TiCoNiSi6 in I4mm, +1.5% strain applied along the [100] axis; PBE; unit cell dimension c: 19.05 Å; volumetric mass density: 4.293 g/cm3; average nearest-neighbor distance: 2.357 Å; d_min(Co–first shell): 2.274 Å; d_max from Co to its first coordination shell: 2.352 Å; mean transverse strain ε_trans: -0.430 %
ordered MgTe0.75S0.25 in Cm; r2SCAN+rVV10; volume: 30.3 A^3/atom
YScInN3 in I4mm, +1.5% biaxial strain in the (110) plane; PBE; a-axis length: 3.352 Å; unit cell dimension c: 14.38 Å; volumetric mass density: 5.975 g/cm3; average nearest-neighbor distance: 2.281 Å; d_min(Sc–first shell): 2.221 Å; d_max from Sc to its first coordination shell: 2.400 Å
CsNiCl3-type CsCdBr3; PBE0; theoretical minimum vertical band gap: 4.668 eV; vs measured: optical gap = 4.1 eV (experimental value quoted from earlier work)
B2 ScRu in Pm-3m, biaxially strained by -1.5% in the (001) plane; CHGNet 0.3.0 (machine-learned potential); volume: 16.4 A^3/atom; vs measured: unstrained ScRu (Pm-3m): volume = 16.43 Å³/atom (diffraction)
NaH in Fm-3m; PET-OMat-S (machine-learned potential); volume: 14.1 A^3/atom; vs measured: volume = 14.53 Å³/atom (diffraction)
ScIn2GaO6 in R3; r2SCAN; volume: 11.6 A^3/atom
tetrataenite (NiFe); PBE; volume: 11.4 A^3/atom; vs measured: volume = 11.49 Å³/atom (diffraction)